DFT results

Task: estimate the perturbation theory (r2SCAN) result for NaSn in #142.
Answer: electronic permittivity, as AMSET was given it 19.3

Task: estimate the r2SCANh result for AgZn2GaSe4 in #121.
Answer: net magnetic moment 0.00 μB/atom

Q: What does r2SCAN+rVV10 give for PrBi3Se6 in #11?
A: The shear modulus is 17 GPa and the Young's modulus is 44 GPa.

Q: What does HSE06 give for ZnGeAsP in #9?
A: The volume is 21.4 Å³/atom.

Q: What does r2SCAN+rVV10 give for MgPt2Sn2 in #164?
A: The density is 10.99 g/cm³, the energy above competing phases is 72 meV/atom, the cohesive energy is 4.76 eV/atom and the states at Fermi level is 0.20 per eV per atom.

Task: estimate the r²SCAN result for LiSm2OsO6 in #14.
Answer: shear modulus 64 GPa and Young's modulus 165 GPa

Task: estimate the r²SCAN result for SrLa8Ir4 in #12.
Answer: formation energy -0.63 eV/atom

Q: What does Boltzmann equation in the hybrid HSE06 give for MgScAlO4 in #160 (temperature: 300)?
A: The mean lattice thermal conductivity at 300 K by the Boltzmann equation in HSE06 is 24.40 W/(m K), the lattice thermal conductivity in its worst direction at 300 K by the Boltzmann equation in HSE06 is 19.39 W/(m K), the ratio of the best direction's lattice thermal conductivity to the worst's at 300 K by the Boltzmann equation in HSE06 is 1.39, the mean width of the phonons, as a share of their frequency, at 300 K by the Boltzmann equation in HSE06 is 1.34 % and the share of the lattice thermal conductivity that is tunnelling between modes at 300 K by the Boltzmann equation in HSE06 is 1.40 %.
In experiments on MgScAlO4 (R-3m), the thermal conductivity is 6.2 W/(m K) (295 K, dc heated bar).

Task: estimate the r²SCAN result for Ta2MnB2 in P4/mbm.
Answer: shear modulus 205 GPa and Young's modulus 485 GPa

Q: What does r²SCAN give for delafossite CuAlO2 in #166?
A: The density is 5.14 g/cm³, the energy above competing phases is -27 meV/atom and the cohesive energy is 5.58 eV/atom.
In experiments on it, the density is 5.104 g/cm³ (rhombohedral, X-ray).

Q: What does r2SCAN+rVV10 give for NaBeAs in #194?
A: The lattice thermal conductivity in its best direction at 300 K by the Boltzmann equation in r2SCAN is 14.90 W/(m K).

Q: What does r²SCAN give for the (121) surface of FeAu4 in I4/m?
A: The work function is 4.98 eV.

Q: What does Boltzmann equation in r2SCAN+rVV10 give for CuHg2AlSe4 in #82?
A: The share of the lattice thermal conductivity that is tunnelling between modes at 300 K by the Boltzmann equation in r2SCAN is 14.00 %, the ratio of the best direction's lattice thermal conductivity to the worst's at 300 K by the Boltzmann equation in r2SCAN is 1.04, the lattice thermal conductivity in its worst direction at 300 K by the Boltzmann equation in r2SCAN is 0.66 W/(m K), the mean width of the phonons, as a share of their frequency, at 300 K by the Boltzmann equation in r2SCAN is 5.30 % and the mean lattice thermal conductivity at 300 K by the Boltzmann equation in r2SCAN is 0.68 W/(m K).

Q: What does r2SCAN+rVV10, for the best-conducting or the mean polarisation give for Cu2AsS4 in #121 (remark: above a zero of ε1 at 1.22 eV that is too damped to count)?
A: The energy of the lowest plasmon for the best-conducting or the mean polarisation is 19.69 eV.

Task: estimate the r²SCAN result for rock-salt ScS in #225.
Answer: resistivity at 300 K of a square wire 8 nm wide in r2SCAN, with any correction for spin-orbit coupling 38.2 μΩ cm, Drude lifetime of the electrons at 300 K in r2SCAN, with any correction for spin-orbit coupling 3.4 fs, phonon-limited resistivity at 77 K by Ziman's formula in r2SCAN, with any correction for spin-orbit coupling 5.37 μΩ cm, plasma energy in r2SCAN, with any correction for spin-orbit coupling 6.70 eV, rise of the phonon-limited resistivity with temperature at 300 K in r2SCAN, with any correction for spin-orbit coupling 0.358 % per K and ratio of the highest to the lowest resistivity by direction 1.00

Task: estimate the r²SCAN result for D019 Fe3Sn.
Answer: bulk modulus 117 GPa

Q: What does Boltzmann equation in r2SCAN give for Ca2ScSbO6 in #14?
A: The share of the lattice thermal conductivity that is tunnelling between modes at 300 K by the Boltzmann equation in r2SCAN is 7.75 %, the ratio of the best direction's lattice thermal conductivity to the worst's at 300 K by the Boltzmann equation in r2SCAN is 1.11, the lattice thermal conductivity in its worst direction at 300 K by the Boltzmann equation in r2SCAN is 6.68 W/(m K), the mean width of the phonons, as a share of their frequency, in r2SCAN at 300 K is 1.8 % and the mean lattice thermal conductivity at 300 K by the Boltzmann equation in r2SCAN is 6.93 W/(m K).

Task: estimate the optB86b-vdW result for SrTl2 in #194.
Answer: density 8.79 g/cm³, energy above competing phases -10 meV/atom and states at Fermi level 0.26 per eV per atom

Task: estimate the r2SCAN+U result for NaV2O4 in C2/c.
Answer: formation energy -2.40 eV/atom

Q: What does r²SCAN give for TmMnGe in #62 (remark: 4f moments left out)?
A: The largest atomic moment is 3.80 μB, the magnetisation is 0.00 T, the size of the spin polarisation at Fermi level is 0.00 % and the lead of parallel spins over the best other order is -78 meV per magnetic atom.

Q: What does r²SCAN give for InSbO4 in P2/c (no spin)?
A: The density is 6.89 g/cm³ and the cohesive energy is 4.43 eV/atom.
In experiments on InSbO4 (tetragonal, P42/mnm), the density is 6.89 g/cm³ (calculated from lattice parameters).

Task: estimate the r2SCAN with independent particles and G0W0's gap, at 589 nm result for ordered Mg0.75Hg0.25Te in #215.
Answer: birefringence at 589 nm, if that lies below the direct gap 0.000 and refractive index at 589 nm, if that lies below the direct gap 2.60

Task: estimate the r²SCAN result for AgZn2InS4 in #121.
Answer: volume 21.9 Å³/atom

Q: What does r2SCAN+rVV10 give for In2Ga4O9 in #165?
A: The density is 6.85 g/cm³, the energy above competing phases is 44 meV/atom and the cohesive energy is 4.90 eV/atom.